Calculated properties

HfF2I2 (Cmmm) / PET-OMAD-S+D3(BJ) (machine-learned potential) / cell volume per atom: 29.3 Å³/atom
IrNi3Si4 (Pm, no. 6), biaxially strained by +1.5% in the (010) plane / GFN1-xTB (tight binding) (remark: doubtful: it relaxed to a cell whose proportions differ from the given one's by over 8%) / cell volume per atom: 14.4 Å³/atom
NaNi2AgF7 (C2/c, no. 15) / PBE+U / cell volume per atom: 12.8 Å³/atom
YSc2N3 (P-3m1, no. 164), biaxially strained by -2% in the (10-10) plane / CHGNet 0.3.0 (machine-learned potential) / cell volume per atom: 12.4 Å³/atom
Cr3SnN (R-3m, no. 166) / DFT-PBE / cell volume per atom: 12.4 Å³/atom
Ba2CuSe3 (P-6, no. 174) / DFT-r2SCAN / cell volume per atom: 39.4 Å³/atom
Sn5S7Se3 (P3m1, no. 156), P3m1 configuration, 20% heteroatomic pairs / PET-MAD-S 1.6+D3(BJ) (machine-learned potential) / cell volume per atom: 23.8 Å³/atom
NaCl-type mercury telluride / DFT (LDA) / cell volume per atom: 26.4 Å³/atom [observed: HgTe (F-43m): volume 34.01 Å³/atom (diffraction)]